Simulation summary

According to r²SCAN linear response, mean field, trigonal K2Ra2V3F12 (P3m1) (transition: Curie) has a linear-response mean-field estimate of the Curie point of 826 K.
At the DFT (PBE) level, ScReC2 (P63/mmc) shows a shear modulus G of 184 GPa and a Young's modulus of 452 GPa.
According to HSEsol, orthorhombic Sb2SeS2 (Pnma) has a magnetization M of 0.0 μB/atom.
According to r2SCAN meta-GGA, V3BC (Cmcm) has a compression modulus of 247 GPa.
According to DFT (PBE), hexagonal elpasolite Cs2NaCrF6 has a magnetization M of 0.3 μB/atom.
At the r2SCAN meta-GGA level, PdPtGe (P4/nmm) (remark: the crystal is unstable) shows an energy released upon reaction with solid S of 0.96 eV/atom.
According to DFT (PBE), orthorhombic Na2SrTiSe4 (Fddd) has a magnetization M of 0.0 μB/atom.
According to r2SCAN meta-GGA, orthorhombic Ag2HfCl4F2 (Fmmm) has a crystallographic density D_x of 4.11 g/cm3, a decomposition energy ΔE_d (compound minus competing phases) of 96 meV atom⁻¹ and an energy of cohesion of 4.03 eV/atom.
At the r2SCAN meta-GGA level, tetragonal Ag5AsO4 (I-4) shows a crystallographic density D_x of 7.38 g/cm3, an energy of cohesion of 3.31 eV/atom and a N(E_F) of 0.087 per eV per atom.
According to HSE06 hybrid DFT, monoclinic SrPbO2 (C2/c) has a calculated energy band gap of 2.2 eV.
At the r2SCAN meta-GGA level, tetragonal Sr3Fe2RuO9 (P4/mmm) shows a volume of 12 A^3/atom.
At the r2SCAN meta-GGA level, orthorhombic CoNi2 (Immm) shows a magnetization M of 1.1 μB/atom.
According to r²SCAN+rVV10, Ni2PdF6 (P-31m) has a crystallographic density D_x of 5.31 g/cm3, a decomposition energy ΔE_d (compound minus competing phases) of 11 meV atom⁻¹ and an energy of cohesion of 4.16 eV/atom.
According to r2SCAN meta-GGA, MgHfNi2H6 (Amm2) (remark: the magnetic order is undecided) has a maximum local magnetic moment of 0.29 Bohr magnetons, a μ_0M_s of 0.09 T, a Fermi-level spin polarization magnitude of 34 % and a lowest energy among non-FM spin configurations, referenced to FM of 4 meV per magnetic atom.
At the r²SCAN+rVV10 level, monoclinic LiAl2BrCl6 (Cc) shows a crystallographic density D_x of 2.05 g/cm3, a decomposition energy ΔE_d (compound minus competing phases) of 46 meV atom⁻¹ and an energy of cohesion of 3.64 eV/atom.
According to r2SCAN meta-GGA, In3GaP4 (I-42m) has a calculated energy band gap of 1.2 eV. When In0.75Ga0.25P (P63mc) is measured, the band gap is 1.6 eV (nanostructure, 10 K, photoluminescence assigned to band-to-band emission).
At the r²SCAN+rVV10 level, tetragonal Tl4PbTe3 (I4/mcm) shows a magnetization M of 0.0 μB/atom.
According to r²SCAN+U, orthorhombic Ni2GaOF5 (Pmn2_1) has a calculated energy band gap of 3.8 eV.
At the HSE06, on r²SCAN's cells level, orthorhombic Cs2Te (Pnma) shows a pressure coefficient of the HSE06 band gap of 250.7 meV per GPa.
According to HSE06+D3, rhombohedral TlO (R-3m) has a calculated E_g (direct) of 1.13 eV, a crystallographic density D_x of 11.45 g/cm3 and a decomposition energy ΔE_d (compound minus competing phases) of 37 meV atom⁻¹.
At the HSE06 hybrid DFT level, rhombohedral Na3VO3S (R3c) shows a calculated E_g (direct) of 4.37 eV.
At the r2SCAN meta-GGA level, Sr2ZnMoO6 (I4/m) shows a volume of 12 A^3/atom. In the lab, it shows a volume of 12.46 Å³/atom (diffraction).
At the r²SCAN+rVV10 level, rhombohedral LuRh(BO3)2 (R-3) shows a magnetization M of 0.0 μB/atom.
According to r2SCAN meta-GGA, Sr2AsI (R-3m) (gap: own, wavelength: 450, thickness: 500) has a calculated absorption onset relative to the band gap of 0.14 eV, a calculated E_P at the smallest direct gap of 0.73 eV, a real refractive index (450 nm) of 2.87 and a birefringence at 450 nm of 0.044.
At the r2SCAN meta-GGA level, NaTlCl4 (P21/c) shows a volume of 27 A^3/atom.
According to HSE06 hybrid DFT, orthorhombic MgSeO3 (Pnma) has a calculated energy band gap of 5.6 eV.
According to r2SCAN meta-GGA, La2Pt2Zn (Immm) has a shear modulus G of 28 GPa and a Young's modulus of 77 GPa.
At the HSE06 hybrid DFT level, orthorhombic LiBaBi (Pnma) shows a calculated E_g (direct) of 0.92 eV.
At the r²SCAN+U level, LiVMoF6 (R3) shows a magnetization M of 0.0 μB/atom.
According to r²SCAN+D4, rhombohedral AgBiP2Se6 (R-3) has a volume of 26 A^3/atom. As measured, it has a volume of 25.30 Å³/atom (293 K, diffraction).
At the HSE06 hybrid DFT level, cubic Li2AuSb (F-43m) shows a crystallographic density D_x of 7.89 g/cm3 and a decomposition energy ΔE_d (compound minus competing phases) of -29 meV atom⁻¹.
At the r2SCAN meta-GGA level, tetragonal Mn2ZnAl2Si2 (I4/mmm) shows a magnetization M of 0.0 μB/atom.